Calculated properties

intermetallic RhRuAl2 (Fm-3m) was studied in BEEF-vdW, where its cell volume per atom equals 13.6 Å³/atom. yavapaiite-type BaSnP2O8 was studied in r²SCAN, where its cell volume per atom equals 14.2 Å³/atom. Experimentally, it has a volume of 14.13 Å³/atom (293 K, diffraction). TlMgGaCl6 (P312) was studied in LDA, where its cell volume per atom equals 25.4 Å³/atom. the chromium silicide Cr3Si (Pm-3n) was studied in OFR2, where its cell volume per atom equals 11.1 Å³/atom. In the lab, it shows a volume of 11.81 Å³/atom (diffraction). the cesium copper fluoride CsCu2F3 (Immm) was studied in PBEsol, where its cell volume per atom equals 16.5 Å³/atom. rhombohedral BaTiO3 (R3m) ((11-20) biaxial strain, ε = -1.6%) was studied in TPSS, where its cell volume per atom equals 12.6 Å³/atom. When unstrained BaTiO3 (R3m) is measured, the volume is 12.84 Å³/atom (diffraction). Ga7As6Bi (I-4m2) was studied in PET-MAD-S 1.6+D3(BJ) (machine-learned potential), where its cell volume per atom equals 23.6 Å³/atom. Within PBEsol, the vanadium germanide VGe (P213) is found to have a cell volume per atom of 14.0 Å³/atom. Within r²SCAN, the rhodium tin silicide Rh2Sn3Si (Fmm2) is found to have a cell volume per atom of 18.3 Å³/atom. AgZnSbO4 (I-4) was studied in HSE06, where its cell volume per atom equals 17.1 Å³/atom. Within PBEsol, intermetallic HfTa5Sn2 (P-4m2) is found to have a cell volume per atom of 18.6 Å³/atom. ε-InSe was studied in HSE06+D3, where its cell volume per atom equals 30.1 Å³/atom.